Simulation summary

compound  space group  case  method  remark  result  experiment
orthorhombic SiSe2  -  -  r²SCAN+D3(BJ)  without LO-TO splitting  highest-frequency Γ mode without LO–TO splitting 508 cm-1  highest zone-centre phonon = 515 cm⁻¹ (bulk chain structure of edge-sharing tetrahedra, Raman)
Mn3PtO  No. 115  uniaxial [110] strain of +0.8%  MACE-MPA-0 (machine-learned potential)  -  cell volume per atom 15.4 Å³/atom  -
rhombohedral Sb  No. 166  uniaxial [0001] strain of -1.2%  SCAN  -  strain energy per atom 0.699 meV/atom; σ (uniaxial, tension positive) -0.567 GPa  -
MgCoTi2O6  R3  +3.6% uniaxial strain along [1-100]  RPBE  -  magnetization M 0.30 μB/atom  -
Y3ScIn4B4N12  No. 156  -  DFT-PBEsol  -  frequency of the lowest Γ-point optical mode (negative values denote imaginary frequencies) 65.67 cm-1  -
Li6SiMoO8  No. 6  (001)-plane biaxial strain: +1.5%  DFT-PBE  doubtful  conduction-band effective mass 6.44 m_0  -
demicheleite-(Br) (BiSBr)  Pnma  -  HSE06@PBE  -  calculated min. direct gap 2.819 eV  BiSBr (Pnma): smallest direct gap = 2.03 eV (film, photothermal deflection spectroscopy)
AlB3N4  No. 6  -  GFN1-xTB (tight binding)  doubtful  harmonic mean of the directional hole effective masses 1.313 m_0  -
In3PAs2  No. 156  -  DFT-PBEsol  -  cell volume per atom 27.6 Å³/atom  -
SrRuO3  No. 127  -  SCAN  -  density of states within about 0.2 eV of the Fermi energy 0.225 states/eV per atom; largest on-site spin moment 1.386 Bohr magnetons  SrRuO3 (perovskite, Pnma): ordered moment = 1.4 μB (for Ru, neutron diffraction)
BaHfZn2  P4/mmm  -  DFT-r2SCAN  -  bulk elastic modulus 56 GPa  -
ScAl3O6  No. 146  (0001)-plane biaxial strain: -0.5%  MACE-MPA-0 (machine-learned potential)  -  cell volume per atom 9.4 Å³/atom  -
TbCo3Ga2  No. 191  -  DFT-PBE  -  formation energy per atom -0.37 eV/atom  -
SrPSe3  No. 14  (001)-plane biaxial strain: -0.75%  DFT-PBEsol  -  calculated band gap 2.09 eV  -
K2MnPI  No. 46  (100)-plane biaxial strain: +3%  MACE-MPA-0 (machine-learned potential)  not the ground state  strain energy per atom 6.342 meV/atom; average in-plane stress (σ_xx + σ_yy)/2 (tensile > 0) 0.948 GPa  -
TiSi3O8  P3m1  -  rigid-ion Morse (force field)  -  cell volume per atom 18.5 Å³/atom  -